Computed values

Within HSE06, NbMo$_2$Te$_6$ (P$\bar{6}$m2, #187) is found to have an electronic density of states near the Fermi level (within about 0.2 eV) of 0.260 states/eV per atom.

trirutile-type MgTa$_2$O$_6$ (uniaxial [110] strain of -3%) was studied in HSE06, where its volume equals 11.1 Å³ per atom. In experiments on unstrained MgTa2O6 (P42/mnm), the volume is 11.38 Å³/atom (diffraction).

Within SevenNet-0+D3(BJ) (machine-learned potential), InBiSb$_2$S$_3$Te$_3$ (Cm, #8) (ordered Cm structure with 100% unlike-atom pairs) is found to have a modulus of rigidity (Hill average) of 10.55 GPa, a Young's modulus (Voigt–Reuss–Hill average) of 28.48 GPa, a maximum phonon frequency at Γ (simulation cell) of 243.4 cm^-1, an energy difference ΔE with respect to the Pm ordered configuration of -0.112 meV per atom and a Hill-averaged Poisson ratio of 0.350.

Within PET-OMat-S (machine-learned potential), CeIr$_2$P$_2$ (I4/mmm, #139) is found to have a formation energy from the elements of -0.93 eV/atom.

C$_{12}$H$_{32}$N$_2$O$_9$ (C2, #5) was studied in HSE06+D3(BJ), where its computed band gap equals 6.77 eV.

Within HSE06, Mg$_2$MnSe$_3$ (Imm2, #44) (two-up, one-down spin sequence) is found to have a largest single-site spin moment (m$_{max}$) of 4.462 μ_B and a ΔE vs. the calculation with initially parallel spins of -18.82 meV per Mn atom.

Within SevenNet-0 (machine-learned potential), B5N2P2Sb (R3m) (remark: doubtful: it relaxed to a cell whose proportions differ from the given one's by over 8%) is found to have a lowest zone-centre optic mode frequency (negative when imaginary) of -304.8 cm^-1.

Rh$_2$NiAgAl$_4$ (Amm2, #38) (at a pressure of 10 GPa) was studied in PBEsol, where its volume equals 12.8 Å³ per atom.

MnOs4Co2Pd (I4/mmm) was studied in PBEsol (remark: without LO-TO splitting), where its top zone-centre optical mode equals 262 cm^-1.

Within PET-OMat-S (machine-learned potential), PtNiGeSi (P4mm, #99) is found to have a formation energy from the elements of -0.33 eV/atom.

Within PET-OMat-S (machine-learned potential), Pt$_4$GeS$_5$ (R$\bar{3}$m, #166) is found to have a lowest zone-centre optic mode frequency (negative when imaginary) of -111.1 cm^-1.

Within PBEsol, Fe$_3$Ni$_5$ (R$\bar{3}$m, #166) (under biaxial strain of +1.6% in the (0001) plane) is found to have a (0001) out-of-plane strain of -0.853 %.

Mg$_4$PdHg$_2$ (R$\bar{3}$m, #166) was studied in r2SCAN, where its electronic density of states near the Fermi level (within about 0.2 eV) equals 0.293 states/eV per atom, its modulus of rigidity (Hill average) equals 24.36 GPa, its Young's modulus (Voigt–Reuss–Hill average) equals 64.39 GPa, its elastic modulus C$_{11}$ equals 105.2 GPa, its elastic modulus C$_{12}$ equals 45.84 GPa and its elastic modulus C$_{13}$ equals 31.67 GPa.

InGa$_2$TeSe$_2$ (P3m1, #156) (at a pressure of 2 GPa) was studied in M06-HF, where its computed smallest valence-to-conduction band gap at the same k-point equals 5.443 eV.

BaCaNi$_2$Si$_2$ (P4mm, #99) was studied in MACE-MPA-0 (machine-learned potential) (remark: doubtful: it relaxed to a cell whose proportions differ from the given one's by over 8%; without LO-TO splitting), where its top zone-centre optical mode equals 278 cm^-1.

Within r2SCAN, Ba2ZnO3 (Immm) (+2% uniaxial strain along [100], other dimensions held) is found to have a computed band gap of 1.22 eV.

C$_{24}$Cl$_{16}$N$_2$ (P2$_1$/c, #14) was studied in DD-r2SCANH, where its computed band gap equals 3.09 eV.

ThSnSe3 (P21/m) was studied in DD-RSH-CAM, where its computed smallest valence-to-conduction band gap at the same k-point equals 1.341 eV.

C$_{18}$H$_{10}$Cl$_2$O$_2$Se$_2$ (P2$_1$/c, #14) was studied in HSE06+D3, where its computed smallest valence-to-conduction band gap at the same k-point equals 1.915 eV.

Ti$_2$Pd$_2$InSb (Ama2, #40) (at a pressure of 2.5 GPa) was studied in r2SCAN0, where its computed band gap equals 1.48 eV.

Within DD-r2SCANH, NaMgSbI$_6$ (P312, #149) is found to have a computed band gap of 3.38 eV.

CoSbTe (Pmn2$_1$, #31) (in the IrSbTe lattice) was studied in PBEsol, where its R(589 nm) equals 58.10 %, its index of refraction n for 589 nm light equals 4.326, its extinction coefficient κ (λ = 589 nm) equals 3.596, its index of refraction n for 193 nm light equals 1.240 and its extinction coefficient κ (λ = 193 nm) equals 1.980.

SnSSe (P6$_3$mc, #186) was studied in rev-vdW-DF2, where its elastic modulus C$_{13}$ equals 14.63 GPa, its elastic modulus C$_{33}$ equals 28.83 GPa, its elastic modulus C$_{44}$ equals 11.84 GPa and its Hill-averaged Poisson ratio equals 0.238.

Within MACE-MPA-0 (machine-learned potential), Ru$_2$NiGe$_2$ (I4mm, #107) (remark: without LO-TO splitting) is found to have a top zone-centre optical mode of 212 cm^-1.